DFT results

* rock salt strontium oxide (No. 225), -1.6% biaxial strain in the (001) plane: r2SCAN+D3(BJ)-ATM (remark: without LO-TO splitting) maximum zone-center phonon frequency (no LO-TO splitting) 253 cm⁻¹; vs expt.: unstrained SrO (Fm-3m): highest zone-centre phonon = 224.2 cm⁻¹ (TO mode)
* Zr3Ti3Al2Si (No. 189): r2SCAN+SOC average volume per atom 19 Å^3/atom
* Cu2ZnSiS2Se2 (No. 42): PBEsol average volume per atom 19 Å^3/atom
* Ti2MoNi (No. 225), on the lattice of Ti2MoAl: MVS magnetic moment 0.0 Bohr magnetons per atom
* Ga4NSbPAs (I-4): r2SCAN electron band mass 0.05 m_0
* Ta2W2Al (No. 139): PET-OMat-S (machine-learned potential) (remark: without LO-TO splitting) maximum zone-center phonon frequency (no LO-TO splitting) 314 cm⁻¹
* NiPtAl2 (No. 123), +1.6% uniaxial strain along [001]: r2SCAN (remark: without LO-TO splitting) maximum zone-center phonon frequency (no LO-TO splitting) 345 cm⁻¹
* Cu3AsS4 (No. 215), +2% uniaxial strain along [110]: HSE06 (remark: doubtful) calculated direct band gap 0.824 eV; vs expt.: unstrained Cu3AsS4 (Pmn21): smallest direct gap = 1.44 eV (optical and photocurrent spectra)
* Ga3NAs2 (No. 156), at 3 GPa: HSE06 D(E) averaged from about 0.2 eV below to about 0.2 eV above EF 0.063 states/eV per atom
* BaCa3Te4 (Pm-3m), on the lattice of BaSr3Te4: HSE06 calculated VBM–CBM gap 2.6 eV
* AuBiOTe (No. 129): PBEsol B0 81 GPa
* Ba2Li2CoO2Se2 (No. 139): rVV10 magnetic moment 0.2 Bohr magnetons per atom
* ZrTa2MoSi2 (Cm): r2SCAN λe-ph 0.360, conduction-electron mean free path at room temperature 4.422 nm
* PtZn (No. 129): PBEsol bulk resistivity × MFP, basal plane 7.832 10⁻¹⁶ Ω m², ρλ figure of merit for c-axis transport 17.13 10⁻¹⁶ Ω m²
* HfW3B4 (No. 25): WC D(E) averaged from about 0.2 eV below to about 0.2 eV above EF 0.331 states/eV per atom
* Pb2SnSSe2 (P-3m1), -1% biaxial strain in the (10-10) plane: HISS calculated direct band gap 0.432 eV, elastic strain energy 1.709 meV per atom, average in-plane normal stress (+ tensile, − compressive) -1.000 GPa
* Bi3AsO4F4 (No. 1): LDA (remark: doubtful) electron band mass 0.66 m_0
* Pb3Sn2Se4Te (R3m): PBEsol formation energy from the elements -0.5 eV per atom
* Zr2SSe2Te (No. 156): r2SCAN+D3(BJ) D(E) averaged from about 0.2 eV below to about 0.2 eV above EF 0.141 states/eV per atom
* WV2 (No. 227): r2SCAN average volume per atom 14 Å^3/atom
* Au2SiSb (No. 160), on the lattice of Au2GaSb: WC D(E) averaged from about 0.2 eV below to about 0.2 eV above EF 0.465 states/eV per atom, average vF 8.623 10⁵ m/s
* Hf3Rh6Zn2Ga (Immm), at 15 GPa: PET-OMAD-S (machine-learned potential) lowest Γ-point phonon frequency excluding acoustic modes (imaginary reported as negative) 87.43 cm⁻¹
* SrCu2In2 (No. 139): LDA D(E) averaged from about 0.2 eV below to about 0.2 eV above EF 0.486 states/eV per atom
* Ba2LiAuAs2 (No. 187), -1% biaxial strain in the (10-10) plane: PBEsol calculated VBM–CBM gap 0.0 eV
* PbCl2F (I4/mmm): PBEsol electron band mass 0.24 m_0
* ordered AlAs0.8Sb0.2 (No. 82), +1.6% uniaxial strain along [001]: r2SCAN (remark: without LO-TO splitting) maximum zone-center phonon frequency (no LO-TO splitting) 349 cm⁻¹
* mercury selenide (HgSe) (No. 160), on the lattice of CdSe: r2SCAN average nearest-neighbour interatomic distance 2.655 Å, average Hg-site bond length (4 nearest neighbors) 2.656 Å
* Pd3ZnO6 (No. 65): PBEsol lowest Γ-point phonon frequency excluding acoustic modes (imaginary reported as negative) 97.00 cm⁻¹, lattice thermal conductivity at room temperature, averaged over x, y and z 17.72 W/(m K), direction-averaged lattice contribution to the thermal conductivity at room temperature with every element isotopically pure 18.33 W/(m K)
* CaZn2Sn (No. 225): HSE06 B0 43 GPa
* Sr5AsP7 (Cm): r2SCAN ε(0) 17
* Ba2Cu2HfS5 (No. 12): MACE-MPA-0 (machine-learned potential) B0 55 GPa
* LiInTe2 (P-3m1): MACE-MPA-0 (machine-learned potential) average volume per atom 27 Å^3/atom